How well do first-principles methods describe Ni5HfO4(BO3)2 (Pnma)?

### Volume
| source | value | notes |
|---|---|---|
| r²SCAN+U | 9.77 Å³/atom | calculated |
| expt. | 9.78 Å³/atom | diffraction |